DFT results

tetragonal ScC (scandium monocarbide) [I4/mmm] by r2SCAN meta-GGA -> magnetization M 0.00 μ_B/atom
Li4Ni3O3F4 [I4/mmm] by r2SCAN+U -> elastic shear modulus 77 GPa, Young's modulus of elasticity 191 GPa
tetragonal B₃Cr₅ [I4/mcm] by DFT (PBEsol) -> magnetization M 0.00 μ_B/atom
Co3Ni [Pm-3m] by r2SCAN+rVV10 -> B0 222 GPa
rhombohedral Co₅MgTi₄ [R3̄m] by DFT (PBEsol) -> B0 166 GPa
rhombohedral Al₂B₂CaO₇ [R3̄c] by r2SCAN meta-GGA -> atomic volume 13.1 Å^3/atom
LiMn2(PO4)2·2H2O [P1] by r2SCAN+U -> calculated direct gap Eg^dir 0.98 eV
berlinite-type boron phosphate by HSE06 hybrid DFT -> calculated direct gap Eg^dir 9.57 eV
tetragonal Mn₆PtRh [P4/mmm] by r2SCAN meta-GGA -> atomic volume 14.2 Å^3/atom
defect chalcopyrite cadmium gallium selenide by r2SCAN meta-GGA -> calculated energy gap 1.95 eV; vs measured: band gap 2.43 eV
monoclinic Li₃O₁₆Ti₆Zn₃ [P2₁] by r2SCAN+U -> volumetric mass density 4.28 g/cc, ΔE vs. competing phases 6 meV atom⁻¹
hexagonal CrGeNb [P6̄2m], double counting: fixed, bands: pbesol, kelvin: 600 by PBEsol+DMFT at 600 K with a fixed double counting -> magnetic-ion character at the poorer band edge in DMFT, set to 0 if gapless or if a wide band determines the gap 0.00 %, DMFT average long-lived local moment per Cr atom 0.41 μ_B
SrAl2O4 [P21] by derived from diffusion Monte Carlo on cohesion (with LDA's fixed nodes) and from the RPA on formation and cohesion (on r2SCAN's orbitals) -> RPA underestimate of E_coh 0.24 eV atom⁻¹
triclinic ordered Ge₀.₃₁₂₅Si₀.₆₈₇₅ [P1] by HSE06 hybrid DFT -> calculated energy gap 1.08 eV
argyrodite BrLi₆O₅P by r2SCAN meta-GGA -> atomic volume 10.9 Å^3/atom
monoclinic InS₃Y [P2₁/m], (001) slab by r2SCAN meta-GGA -> ionisation energy 6.90 eV
orthorhombic AsHTi₂ [Cmcm], (130) slab by r2SCAN meta-GGA -> surface energy 1.16 J/m2
tetragonal Rh₂Si₂Y [I4/mmm] by r2SCAN meta-GGA -> magnetization M 0.00 μ_B/atom
FeSi2 [Cmce] by HSEsol -> calculated direct gap Eg^dir 1.75 eV, volumetric mass density 5.24 g/cc, ΔE vs. competing phases -68 meV atom⁻¹; vs measured: smallest direct gap 0.84 eV (β, 298 K, optical measurements), density 4.93 g/cm³ (β, 300 K)
half-Heusler LiMgSb, (111) slab by r2SCAN+rVV10 (remark: may be polar) -> surface energy 0.65 J/m2
RbHSeO3 [P-1] by AFQMC on cohesion (against r2SCAN) -> change in cohesive energy on going from DFT to auxiliary-field QMC 0.01 eV atom⁻¹
cubic CdFe₂ [Fd3̄m], u: 6.6, double counting: fixed, bands: pbesol, kelvin: 600 by PBEsol+DMFT at 600 K with U = 6.6 eV and a fixed double counting -> magnetic-ion character at the poorer band edge in DMFT, set to 0 if gapless or if a wide band determines the gap 0.00 %
tetragonal ordered Mg₀.₅Cd₀.₅Se [P4̄m2] by derived from G0W0 from HSE06 -> Eg(G0W0) − Eg(HSE06) 0.78 eV
tetragonal BCu₂GaS₄ [I4̄] by r2SCAN+rVV10 -> volumetric mass density 4.33 g/cc, ΔE vs. competing phases 9 meV atom⁻¹, cohesive energy 4.32 eV atom⁻¹
Ag2AlBSe4 [I-4] by r2SCAN meta-GGA -> atomic volume 21.9 Å^3/atom
Ca2SnSe4 [Cmmm] by evGW0 from r2SCAN -> lowest direct quasiparticle bandgap at the evGW₀ level 1.82 eV
LiAlGeS4 [I-4] by AFQMC on cohesion (with the RPA's size correction) -> auxiliary-field QMC cohesive energy E_coh 4.085 eV atom⁻¹, ratio of the correlation contribution to the total cohesive energy 37 %
tetragonal AsFSrZn [P4/nmm], wavelength: 700 by HSE06 with independent particles, at long wavelengths -> HSE06 independent-particle refractive index in the long-wavelength limit 2.62, long-wavelength birefringence in the independent-particle approximation with HSE06 bands 0.248
β-BBO by HSE06 hybrid DFT -> calculated direct gap Eg^dir 6.68 eV
rhombohedral F₆MgMo [R3̄] by r2SCAN+U -> volumetric mass density 3.67 g/cc, ΔE vs. competing phases -35 meV atom⁻¹
hexagonal GeLuPd [P6̄2m] by r2SCAN meta-GGA -> ΔEf -0.98 eV atom⁻¹
orthorhombic AsCaFeO₅ [P2₁2₁2₁] by HSE06 hybrid DFT -> highest magnetic moment on any atom 3.86 μ_B, saturation magnetic polarisation Js 0.00 T, E(lowest non-FM order) − E(FM) -77 meV per magnetic atom